According to PBEsol, ordered GaSb$_{0.75}$As$_{0.25}$ (P-43m) (+2% [001] uniaxial strain, lateral dimensions fixed) has a density of states within about 0.2 eV of the Fermi level of 0.023 states/eV per atom, an energy relative to the unstrained cell of 2.604 meV/atom and a uniaxial stress, positive in tension of 1.678 GPa. According to PBE, α-beryllium oxide has a calculated band gap of 7.52 eV. As measured, BeO (P63mc) has a band gap of 10.2 eV (bromellite). According to PBEsol, HfSn3S8 (R-3m) (+1% biaxial strain in the (0001) plane) has a volume of 23.3 Å³/atom. At the PBEsol level, Sn$_2$HfGeO$_8$ (Pm) shows a volume of 13.1 Å³/atom. At the PBEsol level, Ag5PS4Cl2 (Amm2) (+3.38% shear strain between [001] and [100]) shows a calculated band gap of 1.33 eV. Experiment gives unstrained Ag5PS4Cl2 (Amm2) an optical gap of 2.71 eV (at room temperature, by diffuse reflectance). At the PBEsol level, the barium hafnium telluride Ba$_2$HfTe$_4$ (I4/mmm) (ε$_{biax}$ = +1.6% in the (001) plane) (remark: doubtful) shows a density of states within about 0.2 eV of the Fermi level of 0.110 states/eV per atom. At the MACE-MPA-0 (machine-learned potential) level, ordered Hf$_{0.5}$Zr$_{0.5}$O$_2$ (R-3m) shows a lowest optical phonon at the zone centre (negative if imaginary) of 91.02 cm⁻¹. At the PBEsol level, the aluminum indium gallium arsenide Al$_2$InGa$_3$As$_6$ (P31m) (ε$_{biax}$ = +1.6% in the (0001) plane) shows a lowest optical phonon at the zone centre (negative if imaginary) of 52.78 cm⁻¹. According to MACE-MPA-0 (machine-learned potential), Mg3Hf2O7 (Cmc21) (+3% biaxial strain in the (001) plane) has an energy relative to the unstrained cell of 17.80 meV/atom and a mean in-plane stress, positive in tension of 8.003 GPa. According to PBE+U, the lithium vanadium molybdenum oxide LiVMo$_2$O$_8$ (C2/c) has a magnetic moment of 0.17 μB/atom. According to LDA, the tin lead oxide SnPbO$_3$ (Amm2) has a hole mass (harmonic mean over directions) of 0.885 m_e. According to PBE+U, the rubidium titanium chromium oxide Rb$_6$TiCrO$_7$ (Pc) has a magnetic moment of 0.13 μB/atom.